Computed values

Calculations on ordered MgS$_{0.5}$Se$_{0.5}$ [P$\bar{4}$m2] with LDA yield an average volume per atom of 24.1 Å^3/atom.
With GGA-PBE, we obtain for L21 Co$_{2}$ZnGe an average volume per atom of 11.8 Å^3/atom.
In the lab, CuCl2 (C2/m) shows a volume of 21.92 Å³/atom (diffraction). Calculations on tolbachite (CuCl$_{2}$) with vdW-DF2 (remark: doubtful) yield an average volume per atom of 23.5 Å^3/atom.
Measurements on La3NbO7 (Cmcm) find a volume of 15.01 Å³/atom (diffraction). With PET-OMat-S (machine-learned potential), we obtain for La$_{3}$NbO$_{7}$ [Cmcm] an average volume per atom of 15.3 Å^3/atom.
Calculations on Ga4Te2SeS [P3m1] (P3m1 order with 12% unlike pairs) with PBE+D3(BJ) yield an average volume per atom of 26.3 Å^3/atom.
With GGA-PBE, we obtain for Zn4S2SeTe [P3m1] (P3m1 order with 20% unlike pairs) an average volume per atom of 23.3 Å^3/atom.
Experiment gives unstrained ZnSe (P63mc) a volume of 22.39 Å³/atom (diffraction). Calculations on 2H-ZnSe (+2% biaxial strain in the (0001) plane) with GGA-PBEsol yield an average volume per atom of 23.1 Å^3/atom.
In the lab, K3NaCr2O8 (P-3m1) at ambient pressure shows a volume of 15.97 Å³/atom (diffraction). Calculations on trigonal K$_{3}$NaCr$_{2}$O$_{8}$ (at 4.5 GPa) with r²SCAN yield an average volume per atom of 14.2 Å^3/atom.
In experiments on CoSi2 (Fm-3m) at ambient pressure, the volume is 12.87 Å³/atom (diffraction). With PW91, we obtain for fluorite-type CoSi$_{2}$ (at 12 GPa) an average volume per atom of 12.1 Å^3/atom.
With LAK, we obtain for In$_{3}$GaPAs$_{3}$ [Pmm2] (-0.75% uniaxial strain along [100]) an average volume per atom of 27.4 Å^3/atom.
Experimentally, Se (P21/c) has a volume of 29.25 Å³/atom (150 K, diffraction). Calculations on Se [Pm-3m] with rev-vdW-DF2 yield an average volume per atom of 22.4 Å^3/atom.
Calculations on AuCuSn2 [P-6m2] (+1.6% biaxial strain in the (0001) plane) with GGA-PBE yield an average volume per atom of 22.0 Å^3/atom.
Calculations on Sc$_{3}$TiAl$_{2}$O$_{9}$ [P4/mmm] with vdW-DF-C09 yield an average volume per atom of 10.1 Å^3/atom.
Measurements on unstrained TiFe2Sn (Fm-3m) find a volume of 14.01 Å³/atom (diffraction). Calculations on Heusler TiFe2Sn [Fm-3m] (+1% biaxial strain in the (001) plane) with LAK yield an average volume per atom of 14.2 Å^3/atom.
Calculations on TaWN$_{2}$ [Cm] with r²SCAN yield an average volume per atom of 12.3 Å^3/atom.
With PBE+D3, we obtain for Ga$_{3}$Te$_{4}$ [Fd$\bar{3}$m] an average volume per atom of 29.1 Å^3/atom.
Calculations on TiHfCN [R$\bar{3}$m] (+2% uniaxial strain along [11-20]) with r²SCAN yield an average volume per atom of 11.1 Å^3/atom.
With SevenNet-0 (machine-learned potential), we obtain for Sc$_{4}$O$_{3}$S$_{3}$ [P2/m] (at 12 GPa) an average volume per atom of 13.8 Å^3/atom.
Calculations on CoCuSn2 [Pnnm] with SevenNet-0 (machine-learned potential) yield an average volume per atom of 18.2 Å^3/atom.
Calculations on SbBN$_{2}$ [P$\bar{6}$m2] with rev-vdW-DF2 yield an average volume per atom of 12.2 Å^3/atom.
With GGA-PBE, we obtain for Al$_{4}$P$_{2}$AsSb [Cm] (+3% uniaxial strain along [010]) an average volume per atom of 24.0 Å^3/atom.
Calculations on ordered In₀.₂₅Ga₀.₂₅Al₀.₅N [P3m1, no. 156] with PET-OMAD-S (machine-learned potential) yield an average volume per atom of 11.9 Å^3/atom.
Calculations on ordered Ge$_{0.4}$Si$_{0.6}$ [Imm2] (+0.5% uniaxial strain along [001]) with Tersoff (force field) yield an average volume per atom of 21.1 Å^3/atom.
With PET-OMAD-S (machine-learned potential), we obtain for tetragonal Cu$_{2}$CdGeSe$_{4}$ (-0.75% biaxial strain in the (110) plane) an average volume per atom of 22.4 Å^3/atom.
With GGA-PBEsol, we obtain for ordered PbS$_{0.5}$Se$_{0.5}$ [P4/mmm] an average volume per atom of 27.1 Å^3/atom.
Calculations on Mg$_{2}$Fe$_{2}$SnSb [Pnma] with GGA-PBE yield an average volume per atom of 19.0 Å^3/atom.
When FeSb2S4 (Pnma) at ambient pressure is measured, the volume is 21.65 Å³/atom (diffraction). Calculations on FeSb2S4 [Pnma] (at 9 GPa) with r²SCAN (remark: doubtful) yield an average volume per atom of 17.8 Å^3/atom.
Calculations on Ir$_{2}$CoNi$_{5}$Si$_{8}$ [Pm] (at 6 GPa) with GFN1-xTB (tight binding) (remark: doubtful: it relaxed to a cell whose proportions differ from the given one's by over 8%) yield an average volume per atom of 13.4 Å^3/atom.
Calculations on LiFeTiO$_{4}$ [C2] with rigid-ion Morse (force field) yield an average volume per atom of 9.8 Å^3/atom.
With GGA-PBE, we obtain for MoGeSi [P4/mmm] (+0.75% biaxial strain in the (001) plane) an average volume per atom of 14.6 Å^3/atom.
With r²SCAN, we obtain for CsCl-type CuZr an average volume per atom of 17.2 Å^3/atom.
Measurements on NaF (Fm-3m) find a volume of 12.49 Å³/atom (341 K, diffraction). With GGA-PBE, we obtain for rock-salt NaF an average volume per atom of 12.9 Å^3/atom.